Calculated properties

crystal, space group, system, functional, remark, result, observed
monoclinic Ca2PtSnO6, P21/c, point defect Va_{Ca}, r2SCAN with HSE06 band edges, further charges may be stable, (-2/-1) CTL above the VBM 0.73 eV; (-2/-1) CTL below the CBM 2.02 eV, -
gallium nitride, -, C_{Ga}–Al_{Ga} complex, HSE06 hybrid DFT, shallow levels aren't counted, most positive stable charge state 2 e; most negative stable charge state 1 e, -
rock-salt calcium telluride(100), Fm-3m, "outermost layer CaTe, subsurface CaTe, from the bulk band edges", r2SCAN+rVV10, -, electron affinity 3.0 eV, CaTe (Fm-3m): electron affinity = 3.53 eV (temperature dependence of conductivity and thermionic emission)
rhombohedral ZnRhF6(0001), R-3, "outermost layer 3 F, subsurface Rh and, on the other side, outermost layer Zn, subsurface 3 F", r2SCAN meta-GGA, -, average surface energy of the two slab faces 0.62 J m-2; isotropic part of the mean tensile surface stress -1.5 N/m, -
cubic Laves phase ZrFe2(111), -, "outermost layer Zr, subsurface Fe and, on the other side, outermost layer 3 Fe, subsurface Zr", r2SCAN meta-GGA, -, average surface energy of the two slab faces 2.42 J m-2; isotropic part of the mean tensile surface stress 1.0 N/m, -
orthorhombic Sc3Te, Cmcm, -, r2SCAN meta-GGA, -, formation energy from the elements -0.7 eV/atom, -
trigonal MnSn2F6, P-3m1, -, r2SCAN+U+rVV10, -, theoretical minimum direct band gap 3.27 eV; theoretical E_gap with SO coupling 2.99 eV, -
tetragonal Ti4CO(110), I41md, "outermost layer 2 Ti, subsurface CO", r2SCAN meta-GGA, -, E_vac − EF 3.4 eV, -